Simulation summary

formula	space group	system	method	remark	result	expt.
Li2BaCrO4	I-42m	-	r²SCAN	-	harmonic average of the effective mass of holes over crystal directions 2.442 m₀; G_VRH 30.73 GPa; Young's modulus E in the Hill approximation 82.13 GPa; single-crystal elastic constant C11 134.6 GPa; single-crystal elastic constant C12 67.63 GPa; single-crystal elastic constant C13 57.18 GPa	-
C₆H₇N₃O₃	P2₁/c	+0.8% biaxial strain in the (001) plane	N12	doubtful	electron band mass 5.26 m₀	-
CuMgSe₂	P6̄m2	-	GGA-PBEsol	-	ΔH_f -0.6 eV atom⁻¹	-
palladium silicide	Fm3̄m	-	GGA-PBEsol	-	lowest Γ-point phonon frequency excluding acoustic modes (imaginary reported as negative) 194.4 1/cm	-
AsB₈N₂P₃Sb₂	C2	-	HSE	-	strong-absorption edge at α = 10 × 10⁴ cm⁻¹ 3.347 eV; R at 589 nm 28.77 %; refractive index at 589 nm 3.313; extinction coefficient k at 589 nm 0.000; refractive index at 193 nm 3.044; extinction coefficient k at 193 nm 2.862	-
monoclinic AgCNS	-	-0.5% biaxial strain in the (100) plane	GGA-PBEsol	-	atomic volume 17 Å3/atom	unstrained AgCNS (C2/c): volume 17.71 Å³/atom (diffraction)
Cl₂HNa	Pnnm	+4.5% uniaxial strain along [010]	vdW-DF-cx	-	atomic volume 21 Å3/atom	-
tetragonal strontium titanium oxide	I4/mcm	-2% biaxial strain in the (001) plane	GGA-PBEsol	-	lattice constant a 5.386 Å; unit-cell edge length c 7.934 Å; theoretical density 5.295 g/cc; nearest-neighbor distance averaged over all atoms 2.065 Å; shortest Sr nearest-neighbour distance 2.572 Å; distance from Sr to its farthest first-shell neighbor 2.940 Å	unstrained SrTiO3 (I4/mcm): a = 5.511, c = 7.796 Å (diffraction); unstrained SrTiO3 (Pm-3m): density 5.13 g/cm³ (synthetic)
Mn₄SiV₃	R3̄m	-2% uniaxial strain along [1-100]	GGA-PBEsol	-	atomic volume 11 Å3/atom	-
LaNiO₃	P4/mbm	-	HSE	-	calculated band gap E_g 0.0 eV	LaNiO3 (R-3c): band gap 0 eV (a metal, no gap)
CdCo₆Cu₂Si₃	Cmmm	-	HSE	doubtful: it includes the strain energy of another functional's geometry	ΔH_f 0.1 eV atom⁻¹	-
Al₂La₄O	I4/mmm	-	r²SCAN+D3(BJ)-ATM	-	atomic volume 29 Å3/atom	-
CsBiF4	C2	-	GGA-PBEsol	doubtful	electron band mass 1.35 m₀	-
C₆H₆N₄O₂	P1̄	+1% biaxial strain in the (100) plane	rVV10	-	atomic volume 9 Å3/atom	unstrained C6H6N4O2 (P-1): volume 9.31 Å³/atom (153 K, diffraction)
MgVO3	Cmcm	+1.6% biaxial strain in the (100) plane	HSE	-	atomic volume 14 Å3/atom	unstrained MgVO3 (Cmmm): volume 13.88 Å³/atom (diffraction)
Ge₄S₃SnTe₂	R3m	-	r²SCAN+rVV10	-	atomic volume 24 Å3/atom	-